Computed values

YTe in P-6m2 | r2SCAN+rVV10 | calculated E_g: 0.00 eV [experiment: YTe (Fm-3m): band gap 0 eV (a metal, no gap)]
Cd1 Cs1 Lu1 Te3 in Cmcm, No. 63 | r2SCAN+rVV10 (remark: without LO-TO splitting) | ω_max(Γ): 172 cm-1
Lu1 Mo6 S8 in R-3, No. 148 | DFT-r2SCAN | imaginary part of the interband dielectric function averaged over 800–2500 nm: 2.8 | mean absorption cross section per unit volume of a small sphere in water at wavelengths from 700 to 1350 nm: 1.1 μm² per μm³ | mean absorption cross section per unit volume of a small sphere in water at wavelengths from 400 to 700 nm: 8.1 μm² per μm³
Ac1 Au2 in P6/mmm, No. 191 | DFT-r2SCAN | calculated E_g: 0.00 eV
TlPb2Ta3O10 in Pmm2 | r2SCAN, averaged at 300 K | average effective mass of holes: 0.77 m_e
Hg17 La2 in R-3m, No. 166 | DFT-r2SCAN | formation energy per atom: -0.18 eV atom⁻¹
As5 Cu1 Ga2 Si2 in C2, No. 5 | DFT-r2SCAN | density: 4.92 g/cc | energy of cohesion: 3.57 eV atom⁻¹
copper iron disulfide in I-42d, No. 122 | DFT-HSE06 | calculated direct gap E_g^dir: 1.70 eV [experiment: CuFeS2 (I-42d): smallest direct gap 0.76 eV (film, spectroscopic ellipsometry)]